| Crystal | Symmetry | Case | Theory | Remark | Ionization energy [eV] | expt. |
|---|---|---|---|---|---|---|
| hexagonal ZnTe(10-10) slab | P63mc, #186 | 5.0 Å film | DFT (PBEsol) | - | 4.24 | ZnTe (cubic): ionisation energy 5.76 eV (298 K, photoelectric threshold) |
| orthorhombic SnO | Pmn21, #31 | 2D sheet, 3 layers | DFT-LDA | - | 5.28 | SnO (P4/nmm): ionisation energy 4.65 eV (film, p-type, measured in air, photoelectron spectroscopy in air) |
| hexagonal BaAgAs(11-20) slab | P63/mmc, #194 | 9.0 Å film | DFT (PBE) | - | 3.33 | - |
| pyrite-type CdS2(001) slab | - | 15.7 Å film | HSE06@PBE | - | 5.53 | - |
| C | R-3 | (10-11) surface, 3.9 Å film, hydrogen-capped | DFT (PBEsol) | - | 4.62 | - |
| Hf3S4Se2 | Cm | sheet, 2 layers | r2SCAN meta-GGA | doubtful | 6.13 | - |
| rhombohedral BiSbI6 | R3, #146 | 2D sheet, 1 layer | PBEsol+D3 | - | 6.00 | - |
| wurtzite GaP | P63mc | (10-10) surface, 10.0 Å film | DFT (PBEsol) | - | 5.23 | GaP (F-43m): ionisation energy 5.86 eV |
| ScAlN2 | P4/mmm | (110) surface, 4.3 Å film | DFT-LDA | - | 3.81 | - |
| Al2CTe | - | (11-20) slab, about 7 Å thick (on the ordered crystal's own axes) | HSE06 hybrid DFT | - | 5.14 | - |
| monoclinic InAl4P3As2(010) slab | Cm, #8 | 4.0 Å film | PBE+D3(BJ) | - | 5.72 | - |
| trigonal MgSiN2(11-20) slab | P3m1, #156 | 7.7 Å film | DFT (PBEsol) | - | 4.80 | - |
| trigonal HgZnS2(11-20) slab | P3m1, #156 | 7.9 Å film | DFT (PBEsol) | - | 5.92 | - |
| Sn3SSe5 | - | neutral Se vacancy (site 2 of 5) in a sheet, 27-atom cell | r2SCAN meta-GGA | doubtful | 5.08 | - |
| orthorhombic Ge2PBr | Pmn21, #31 | 2D sheet, 1 layer | rSCAN | - | 5.74 | - |
| orthorhombic GeSiO4(100) slab | Cmmm, #65 | 9.2 Å film | DFT (PBE) | - | 7.76 | - |
| monoclinic HfZrS4 | P2/m, #10 | 2D sheet, 1 layer | DFT-LDA | - | 6.52 | - |
| hexagonal InAlO3(10-10) slab | P63/mmc, #194 | 5.6 Å film | HSE06@PBE | - | 7.29 | - |
| In3Al2P3As2 | Cm | (010) surface, 4.1 Å film | HSE06@PBE | - | 5.88 | - |
| beta-ZnP2 | P21/c | (001) surface, 11.2 Å film | DFT (PBE) | - | 5.14 | - |
| Cd2SSe | P4/nmm | (100) surface, 4.0 Å film | DFT-LDA | - | 5.41 | - |
| rhombohedral CdZnSSe(11-20) slab | R3m, #160 | 4.0 Å film | DFT (PBEsol) | - | 5.94 | - |
| trigonal HfSSe | P3m1, #156 | 2D sheet, 4 layers | RPBE | doubtful | 5.60 | - |
| rutile (TiO2) | - | (001) slab, 7.4 Å film | DFT (PBE) | - | 5.68 | ionisation energy 7.36 eV (single crystal, (001) face, photoelectron spectroscopy) |
| delta-GaSe | P63mc, #186 | 2D sheet, 3 layers | HSE06@PBE | - | 5.70 | GaSe (phase not stated): ionisation energy 5.4 eV |
| AlPO4 | P21 | (001) surface, 9.0 Å film | vdW-DF-cx | - | 7.91 | - |
| β-Si3N4(0001) slab | P63/m, #176 | 7.3 Å film | HSE06@PBE | - | 6.67 | - |
| Pb2SSe | - | 2D sheet | DFT (PBEsol) | doubtful | 4.41 | - |
| SnGeO4 | I-4m2 | (100) surface, 5.8 Å film | DFT (PBEsol) | - | 6.42 | - |
| Hf4ZrSe10 | C2/m | sheet, 2 layers | r2SCAN+D3(BJ) | - | 5.89 | - |
| rock-salt MgTe(110) slab | - | 4.2 Å film | PBE0@PBE | - | 5.83 | - |
| Ag2CO3 | P21/m | (001) surface, 4.9 Å film | r2SCAN+D3(BJ) | - | 5.91 | - |